{"compound": "rhombohedral SnEuSeTe", "space_group": "R-3m, No. 166", "method": "r²SCAN", "volume per atom [Å^3/atom]": 31.2}
{"compound": "rhombohedral Ga₂InSbN₄", "space_group": "R3m, No. 160", "method": "SevenNet-l3i5 (machine-learned potential)", "volume per atom [Å^3/atom]": 14.3}
{"compound": "monoclinic SnPb₂MgS₄", "space_group": "P2/m, No. 10", "method": "ωB97X", "volume per atom [Å^3/atom]": 24.7}
{"compound": "tetragonal Ga₃P₂Sb", "space_group": "I-4m2, No. 119", "system": "(001) in-plane biaxial strain of +0.8%", "method": "GGA-PBEsol", "volume per atom [Å^3/atom]": 22.9}
{"compound": "tetragonal ordered GaTe₀.₅Se₀.₅", "space_group": "P4mm, No. 99", "method": "HSE", "volume per atom [Å^3/atom]": 23.9}
{"compound": "SiC", "space_group": "Cmmm", "method": "rev-vdW-DF2", "volume per atom [Å^3/atom]": 14.6, "measured": "SiC (27-layer polytype, R3m): volume = 10.34 Å³/atom (diffraction)"}
{"compound": "trigonal BiPbAu", "space_group": "P3m1, No. 156", "method": "GGA-PBEsol", "volume per atom [Å^3/atom]": 27.9}
{"compound": "triclinic CsHSe", "space_group": "P-1, No. 2", "method": "MACE-MPA-0 (machine-learned potential)", "remark": "doubtful: it relaxed to a cell whose proportions differ from the given one's by over 8%", "volume per atom [Å^3/atom]": 32.9}